DFT results

[r2SCAN+D3(BJ)] C4H6N4O3S2 (space group P-1, No. 2), -1% biaxial strain in the (100) plane: lattice constant a = 5.297 Å, cell length b = 8.727 Å, cell length c = 9.141 Å, ρ = 1.870 g/cm^3, nearest-neighbor distance averaged over all atoms = 1.223 Å, shortest H–neighbor distance in the first coordination shell = 1.021 Å; vs lab value: C4H6N4O3S2 (P-1): a = 5.318, b = 9.065, c = 9.43 Å (single crystal, single-crystal X-ray diffraction, on the paper's own axes)
[r²SCAN] ordered GeS0.25Se0.5Te0.25 (space group P2/m, No. 10): lattice constant a = 6.921 Å, cell length b = 4.006 Å, cell length c = 6.939 Å, ρ = 5.571 g/cm^3, nearest-neighbor distance averaged over all atoms = 2.800 Å, lattice parameter β (conventional cell) = 109.6 deg
[HSE06] In2Al6AsPSb6 (space group Cm), -1.5% biaxial strain in the (001) plane: lattice constant a = 14.74 Å, cell length b = 8.497 Å, cell length c = 8.674 Å, ρ = 4.553 g/cm^3, nearest-neighbor distance averaged over all atoms = 2.554 Å, shortest Al–neighbor distance in the first coordination shell = 2.429 Å
[HSE06+D3] C4H6O2 (space group Fdd2, No. 43): lattice constant a = 7.599 Å, cell length b = 27.06 Å, cell length c = 4.237 Å, ρ = 1.312 g/cm^3, nearest-neighbor distance averaged over all atoms = 1.078 Å, shortest H–neighbor distance in the first coordination shell = 0.992 Å